formula; symmetry; system; functional; remark; top zone-centre optical mode [1/cm]; experiment
Ba2RhTaO6 (barium rhodium tantalum oxide); Fm-3m, #225; -; PET-OMAD-S (machine-learned potential); without LO-TO splitting; 784; -
CaMgZn2Al intermetallic; I-4m2, #119; +1.5% isotropic strain within the (001) plane; DFT-HSE06; without LO-TO splitting; 258; -
CuAgS4O10; P-1, #2; -; r2SCAN+D3(BJ); "doubtful: it relaxed to a cell whose proportions differ from the given one's by over 8%; without LO-TO splitting"; 1128; -
SnPtS2Se2; P-3m1, #164; +2% isotropic strain within the (0001) plane; rVV10; without LO-TO splitting; 285; -
L12 Ni3Mn; -; -; PET-OMat-S (machine-learned potential); without LO-TO splitting; 287; -
Ag2CdPbS2Se2; Fmm2, #42; -; SevenNet-l3i5 (machine-learned potential); without LO-TO splitting; 246; -
rock-salt ScN; Fm-3m; -; WC; without LO-TO splitting; 313; ScN (Fm-3m): highest zone-centre phonon = 340.7 cm⁻¹ (film, spectroscopic ellipsometry)
Hf2RuZn intermetallic; Fm-3m, #225; -; DFT (LDA); without LO-TO splitting; 180; -
PtSe (platinum selenide); R3m, #160; +1% isotropic strain within the (0001) plane; DFT-r2SCAN; without LO-TO splitting; 228; -
TiS2 (titanium sulfide); P42/mnm, #136; at 2 GPa; DFT-PBEsol; without LO-TO splitting; 415; -
Pb3CdSe3Te; R3m, #160; -; DFT-HSE06; without LO-TO splitting; 151; -
C2BiO3; C2/m, #12; biaxially strained by -2.4% in the (100) plane, cell otherwise fixed; MACE-MPA-0+D3(BJ) (machine-learned potential); without LO-TO splitting; 1768; -